{"formula": "elpasolite (K₂NaAlF₆)", "xc": "PBE+D3", "volume [Å³ per atom]": 14.0, "experimental value": "volume = 13.36 Å³/atom (diffraction)"}
{"formula": "Hf3TiN4", "sg": "Pmm2", "xc": "DFT-PBE", "volume [Å³ per atom]": 11.2}
{"formula": "Mo₃InTe₃", "sg": "#176", "case": "uniaxially strained by +2% along [11-20]", "xc": "DFT-r2SCAN", "volume [Å³ per atom]": 26.5}
{"formula": "Sc₂GeSiO₇", "sg": "#8", "xc": "rigid-ion Morse (force field)", "volume [Å³ per atom]": 12.1}
{"formula": "Au₂Zn", "sg": "#227", "xc": "DFT (LDA)", "volume [Å³ per atom]": 17.7}
{"formula": "Ti2CN", "sg": "P4/mmm", "case": "+2% biaxial strain in the (001) plane", "xc": "DFT-PBEsol", "volume [Å³ per atom]": 9.9}
{"formula": "InGa₃Se₃S", "sg": "#156", "case": "(0001) biaxial strain, ε = -1%", "xc": "PBE+D3(BJ)", "volume [Å³ per atom]": 24.5}
{"formula": "W3ReSe8", "sg": "P-6m2", "case": "+0.8% uniaxial strain along [11-20]", "xc": "PBE+D3(BJ)", "volume [Å³ per atom]": 19.8}
{"formula": "Ag₂Sn₃", "sg": "#164", "case": "uniaxially strained by -1% along [11-20]", "xc": "DFT-PBE", "volume [Å³ per atom]": 25.2}
{"formula": "fluorite-type MgF₂", "case": "uniaxially strained by -2% along [110]", "xc": "vdW-DF-cx", "volume [Å³ per atom]": 10.3, "experimental value": "unstrained MgF2 (P42/mnm): volume = 10.73 Å³/atom (diffraction)"}
{"formula": "HfTi₅N₆", "sg": "#2", "case": "(100) biaxial strain, ε = +2.4%", "xc": "GFN1-xTB (tight binding)", "volume [Å³ per atom]": 9.6}
{"formula": "Nb₄AsP₃", "sg": "#9", "case": "Cc atomic arrangement with 38% mixed pairs", "xc": "PET-MAD-S 1.6 (machine-learned potential)", "volume [Å³ per atom]": 16.4}
{"formula": "MgZn₅Te₆", "sg": "#8", "xc": "DFT-PBE", "volume [Å³ per atom]": 30.4}
{"formula": "Ni₄SiGe₃", "sg": "#6", "case": "(001) biaxial strain, ε = -2%", "xc": "PET-MAD-S 1.6 (machine-learned potential)", "volume [Å³ per atom]": 12.8}
{"formula": "Li₅TaO₅", "sg": "#12", "case": "uniaxially strained by -0.75% along [100]", "xc": "DFT-PBE", "volume [Å³ per atom]": 9.9}
{"formula": "MgHg₂Te₃", "sg": "#119", "xc": "PET-OMAD-S (machine-learned potential)", "volume [Å³ per atom]": 34.2}
{"formula": "kalsilite (KAlSiO₄)", "sg": "#173", "xc": "DFT-r2SCAN", "volume [Å³ per atom]": 14.4, "experimental value": "volume = 14.32 Å³/atom (diffraction)"}
{"formula": "Al₅B₂P₇", "sg": "#44", "case": "(001) biaxial strain, ε = -1.5%", "xc": "DFT-PBEsol", "volume [Å³ per atom]": 17.3}
{"formula": "fcc Ir", "sg": "#225", "case": "external pressure of 10 GPa", "xc": "MEAM (force field)", "volume [Å³ per atom]": 13.8, "experimental value": "Ir (Fm-3m) at ambient pressure: volume = 14.15 Å³/atom (diffraction)"}
{"formula": "MoSTe", "sg": "#160", "case": "(0001) biaxial strain, ε = -0.8%", "xc": "PET-MAD-S 1.6+D3(BJ) (machine-learned potential)", "volume [Å³ per atom]": 20.8}
{"formula": "BaSrTa₂O₆", "sg": "#38", "xc": "DFT-PBEsol", "volume [Å³ per atom]": 13.2}
{"formula": "Sc₅InN₆", "sg": "#10", "case": "uniaxially strained by -1% along [010]", "xc": "DFT-r2SCAN", "volume [Å³ per atom]": 11.5}
{"formula": "NaTaO3", "sg": "R3c", "xc": "DFT-PBEsol", "volume [Å³ per atom]": 11.9, "experimental value": "NaTaO3 (Pnma): volume = 11.74 Å³/atom (diffraction)"}
{"formula": "Rb₂OsBr₆", "sg": "#225", "xc": "MACE-MPA-0 (machine-learned potential)", "volume [Å³ per atom]": 34.9}
{"formula": "MoWS₄", "sg": "#187", "case": "external pressure of 1 GPa", "xc": "PBE+D3(BJ)", "volume [Å³ per atom]": 17.0}
{"formula": "LaBiFe₂O₆", "sg": "#155", "case": "(0001) biaxial strain, ε = -1.6%", "xc": "SevenNet-0 (machine-learned potential)", "volume [Å³ per atom]": 12.2}
{"formula": "Ga3AlO6", "sg": "Cm", "case": "at 2 GPa", "xc": "DFT-PBE", "volume [Å³ per atom]": 10.6}
{"formula": "GeGa₂Te₄", "sg": "#119", "xc": "DFT-PBEsol", "volume [Å³ per atom]": 26.5}
{"formula": "CdSnO2", "sg": "P4mm", "xc": "r²SCAN+D3(BJ)", "volume [Å³ per atom]": 16.7}
{"formula": "marcasite-type RuTe₂", "case": "uniaxially strained by +3.6% along [100]", "xc": "DFT-PBE", "volume [Å³ per atom]": 24.1, "experimental value": "unstrained RuTe2 (Pnnm): volume = 22.66 Å³/atom (diffraction)"}
{"formula": "Cs₂CaF₄", "sg": "#139", "xc": "DFT-PBEsol", "volume [Å³ per atom]": 21.0}
{"formula": "InGaAl2O6", "sg": "Cm", "case": "-2% biaxial strain in the (010) plane", "xc": "SevenNet-0 (machine-learned potential)", "volume [Å³ per atom]": 11.0}